DFT results

When Mg2SiO4 (forsterite, Pnma) is measured, the band gap is 8.4 eV (single crystal).
Q: What does PBEsol+D3(BJ) give for Mg2SiO4 [P-3m1]?
A: The calculated E_g is 4.8 eV.

Task: estimate the hybrid DFT (HSE06) result for Sr3PbH2 [Cmcm].
Answer: calculated E_g 0.5 eV

Task: estimate the GW (G0W0@r²SCAN) result for C30H18 [P2_1/c] (at 6 GPa).
Answer: calculated E_g 3.3 eV

Q: What does DFT (r2SCAN) give for YOs3B2 [P6/mmm]?
A: The V/N is 13 Å3/atom.

Q: What does r²SCAN+D3(BJ) give for Ta2MoS5Se [Cm] (+1.5% shear strain between [100] and [010])?
A: The density of electronic states g(E) within roughly 0.2 eV on either side of the Fermi level is 0.582 states/eV per atom, the ΔE vs. the undeformed cell is 0.962 meV/atom and the shear stress τ is 1.089 GPa.

Task: estimate the TASK result for PbHgZnSe3 [P3m1].
Answer: hole conductivity effective mass (directional harmonic mean) 0.644 m_e

Q: What does DFT (r2SCAN) give for B7N3P3As [Imm2] (+2.4% uniaxial strain along [001])?
A: The V/N is 9 Å3/atom.

In experiments on SiSe2 (Ibam) at ambient pressure, the volume is 28.28 Å³/atom (diffraction).
Task: estimate the r²SCAN+D3(BJ) result for SiSe2 [Ibam] (at 2 GPa).
Answer: V/N 25 Å3/atom